First-principles data

Calculations on the (010) surface of CaF2 (space group Pnma) (5.5 Å film) with HSE06@PBE yield an E_vac − E_VBM of 10.34 eV. Experiment gives CaF2 (Fm-3m) an ionisation energy of 11.96 eV (printed as work function, Fermi energy plus half the gap). With DFT-PBEsol, we obtain for the (010) surface of GeSi2N4 (space group P21/m) (4.4 Å film) an E_vac − E_VBM of 5.97 eV. Calculations on the (11-20) facet of BiNbLi2O6 (space group No. 148) (slab thickness = 10.4 Å) with HSE03 yield an E_vac − E_VBM of 8.06 eV. Calculations on the (11-20) surface of HgZnS2 (space group P3m1) (3.9 Å film) with DFT-PBEsol yield an E_vac − E_VBM of 6.08 eV. Calculations on the (11-20) surface of PbAs2O6 (space group P-31m) (5.0 Å film) with DFT-HSE06 yield an E_vac − E_VBM of 7.98 eV. With RPBE, we obtain for the (11-20) facet of ordered In0.5Ga0.5Te (space group No. 166) (slab thickness = 4.2 Å) an E_vac − E_VBM of 5.09 eV. With DFT-HSE06, we obtain for the (11-20) facet of ordered Ga0.2Al0.8P (space group No. 160) (slab thickness = 7.8 Å) an E_vac − E_VBM of 6.17 eV. With DFT-PBE, we obtain for the (010) facet of Al3P2As (space group No. 44) (slab thickness = 11.7 Å) an E_vac − E_VBM of 5.48 eV. Calculations on the (110) facet of AuRb (space group No. 221) (slab thickness = 8.9 Å) with RPBE yield an E_vac − E_VBM of 3.60 eV. Calculations on a sheet of In2SeS (space group R3m) (1 layer) with HSE06@PBE (remark: doubtful) yield an E_vac − E_VBM of 6.78 eV. Calculations on the (100) facet of In3PAsSb (space group No. 44) (slab thickness = 10.9 Å) with DFT-PBE yield an E_vac − E_VBM of 4.63 eV. With DFT-r2SCAN, we obtain for the (10-10) facet of wurtzite CdSe (slab thickness = 11.2 Å) an E_vac − E_VBM of 5.93 eV. Measurements on CdSe (P63mc) find an ionisation energy of 6.65 eV. Calculations on a sheet of Ge2TeS with DFT-PBEsol yield an E_vac − E_VBM of 4.39 eV. With PBEsol+D3(BJ)-ATM, we obtain for the (110) facet of chalcopyrite InAgSe2 (slab thickness = 8.6 Å) an E_vac − E_VBM of 5.60 eV. With DFT (LDA), we obtain for the (100) facet of PtK2H4 (space group No. 139) (slab thickness = 11.4 Å) an E_vac − E_VBM of 4.92 eV. Calculations on the (110) facet of zinc blende TiC (slab thickness = 10.0 Å) with DFT-HSE06 yield an E_vac − E_VBM of 3.98 eV. Calculations on a (100) thin film of AlIn2Cu3O6 (thickness: approx. 14 Å, indexing: ordered cell) with optB86b-vdW yield an E_vac − E_VBM of 5.89 eV. With AM05, we obtain for the (110) surface of Ba2PtH6 (space group Cmce) (5.4 Å film) an E_vac − E_VBM of 3.49 eV. Calculations on the (11-20) surface of Si2CGe (space group P3m1) (3.5 Å film) with DFT-PBE yield an E_vac − E_VBM of 4.49 eV. With PBE+D3(BJ), we obtain for a sheet of α-TeI (space group P-1) (2 layers) an E_vac − E_VBM of 5.38 eV. Calculations on the (110) surface of cubic SrF2 (space group Fm-3m) (10.4 Å film) with DFT-r2SCAN yield an E_vac − E_VBM of 6.79 eV. In the lab, SrF2 (Fm-3m) shows an ionisation energy of 10.96 eV (printed as work function, counted from valence band top). With r2SCAN+rVV10, we obtain for the (110) facet of rock salt PbSe (space group No. 225) (slab thickness = 8.8 Å) an E_vac − E_VBM of 4.77 eV. Calculations on the (110) facet of chalcopyrite InAgS2 (space group No. 122) (slab thickness = 6.2 Å) with PBEsol+D3 yield an E_vac − E_VBM of 5.87 eV. With RPBE+D3+SOC, we obtain for a (100) thin film of ordered Ga0.8Al0.2P (slab thickness ca. 9 Å, Miller indices {310} referred to the underlying cubic lattice) an E_vac − E_VBM of 4.56 eV. Calculations on the (110) facet of cubic GaSb (slab thickness = 10.8 Å) with DFT-r2SCAN yield an E_vac − E_VBM of 4.70 eV. As measured, the (110) surface of GaSb (F-43m) has an ionisation energy of 4.76 eV (single crystal, (110) face, photoelectric threshold). Calculations on the V_Zr[0] defect in a sheet of ZrS2 (36 atoms/cell) with DFT-r2SCAN yield an E_vac − E_VBM of 6.58 eV. With DFT-HSE06, we obtain for a sheet of WMoSe4 (space group Pmmn) (1 layer) an E_vac − E_VBM of 5.59 eV. With PBE+rVV10L, we obtain for the (100) facet of Zn2CdS3 (space group No. 119) (slab thickness = 5.9 Å) an E_vac − E_VBM of 5.89 eV. With DFT-PBEsol, we obtain for the (010) facet of Al2GeSiO7 (space group No. 8) (slab thickness = 7.8 Å) an E_vac − E_VBM of 7.41 eV. Calculations on a 2D sheet of 2H-WS2 (5-layer stack) with DFT-PBEsol yield an E_vac − E_VBM of 5.21 eV. Experiment gives WS2 (R3m) an ionisation energy of 5.74 eV (film, 1 layer). Calculations on the (110) facet of cubic K2SiF6 (space group No. 225) (slab thickness = 11.4 Å) with DFT-PBEsol yield an E_vac − E_VBM of 8.32 eV. With DFT-PBE, we obtain for a 2D sheet of CdI2-type PtSe2 (2-layer stack) an E_vac − E_VBM of 4.71 eV.